Calculated properties

Crystal & Symmetry & System & Functional & Remark & Calculated band gap [eV] & experiment \\
\hline
FeSi-type RuSi & P2$_{1}$3, #198 & - & hybrid DFT (HSE06) & doubtful: the step to a band edge, which was taken from another method's bands, may not hold here & 0.6 & band gap = 0.31 eV (activated resistivity) \\
Al$_{2}$NP & R3m, #160 & ε_[1-100] = +0.5%, uniaxial & DFT (LDA) & - & 0.0 & - \\
InAl3As4 & P2/m & at 5 GPa & DFT (PBEsol) & - & 0.0 & - \\
InGa$_{2}$Al$_{3}$As$_{6}$ & Cm, #8 & lattice fixed to that of InGa$_{2}$Al$_{3}$P$_{6}$ & PBE0@PBE & - & 2.4 & - \\
HfAg$_{3}$ & Pm-3m, #221 & - & r2SCAN+rVV10 & - & 0.0 & - \\
Fe4Co3Ni & Im-3m & - & DFT (LDA) & - & 0.0 & - \\
Mn$_{3}$Ge & Pm-3m, #221 & - & DFT (LDA) & - & 0.0 & Mn3Ge (phase not stated): band gap = 0 eV (a metal, no gap) \\
Pb$_{2}$SnZrO$_{6}$ & P4/mmm, #123 & lattice fixed to that of Pb$_{2}$SnTiO$_{6}$ & WC & - & 2.4 & - \\
SiO$_{2}$ & P4$_{2}$/mnm, #136 & lattice fixed to that of GeO$_{2}$ & SCAN & - & 3.3 & unstrained SiO2 (quartz, P3121): band gap = 9.0 eV (approximate) \\
Ga$_{3}$Al$_{2}$B$_{3}$N$_{8}$ & Pmm2, #25 & - & HSE06@PBE & - & 3.1 & - \\
BiTeCl & P63mc & +4.5% biaxial strain in the (0001) plane, other dimensions held & GW (G₀W₀@PBE) & - & 1.6 & BiTeCl (P63mc): band gap = 0.77 eV (an absorption edge that doping may raise slightly, at 5 K, by infrared transmission, on thin flakes) \\
Bi$_{2}$Te$_{3}$ & R-3m, #166 & -0.5% biaxial strain parallel to (0001) & PBE+D3 & - & 0.3 & unstrained Bi2Te3 (rhombohedral tetradymite, R-3m): band gap = 0.15 eV (spectroscopy) \\
SbNbO$_{4}$ & P4/mmm, #123 & - & DFT (r2SCAN) & - & 0.0 & SbNbO4 (Pna21): band gap = 3.1 eV (powder, diffuse reflectance) \\
LuYO$_{3}$ & P3m1, #156 & - & mBJ & - & 6.0 & - \\
ordered Sn$_{0.5}$Si$_{0.25}$Ge$_{0.25}$O$_{2}$ & Imm2, #44 & - & PBEsol+D3 & - & 1.7 & - \\
orthorhombic BaTiO$_{3}$ & - & -1.2% biaxial strain parallel to (001) & GW (G₀W₀@PBE) & - & 3.7 & BaTiO3 (P4mm): band gap = 3.3 eV (n-type) \\
Al5P3As2 & R3m & - & DFT (PBEsol) & - & 1.2 & - \\
Na$_{3}$H$_{6}$PO$_{7}$ & R3, #146 & - & PBE0 & - & 7.1 & - \\
Zn$_{5}$Si & R32, #155 & - & DFT (PBE) & - & 0.0 & - \\
HfZrO4 & Pc & at 10 GPa & GW (G₀W₀@PBE) & - & 5.9 & - \\
GaS & - & sheet & HSE06@PBE & - & 3.4 & - \\
Ti$_{2}$Al$_{3}$C$_{4}$ & P6$_{3}$/mmc, #194 & - & DFT (LDA) & - & 0.0 & - \\
Au2CuSn3 & Cmc21 & +2% biaxial strain in the (001) plane & DFT (PBE) & - & 0.0 & - \\
ordered Co$_{2}$Si$_{0.75}$Ge$_{0.25}$ & Pm, #6 & - & DFT (r2SCAN) & - & 0.0 & - \\
HfW$_{3}$C$_{2}$ & P6$_{3}$/mmc, #194 & -1% biaxial strain parallel to (0001) & DFT (LDA) & - & 0.0 & - \\
WMoGeSi3 & Cm & +3% biaxial strain in the (001) plane & DFT (PBE) & - & 0.0 & - \\
GaTaC$_{2}$ & R3m, #160 & - & DFT (PBE) & - & 0.6 & - \\
Fe$_{2}$PtNi$_{9}$ & P4/mmm, #123 & +3% (001) biaxial strain, out-of-plane dimension fixed & DFT (PBE) & - & 0.0 & - \\
B$_{2}$NP & P-6m2, #187 & - & DFT (r2SCAN) & - & 0.5 & - \\
NaLi$_{2}$CuO$_{2}$ & I4mm, #107 & +3% biaxial strain parallel to (001) & hybrid DFT (HSE06) & - & 4.0 & - \\
Ta$_{2}$O$_{5}$ & I4/mmm, #139 & - & HSE06@PBE & - & 3.5 & Ta2O5 (phase not stated): band gap = 4.0 eV (approximate) \\
HAlO$_{2}$ & Pmn2$_{1}$, #31 & P = 10 GPa & HSE06@PBE & - & 8.2 & - \\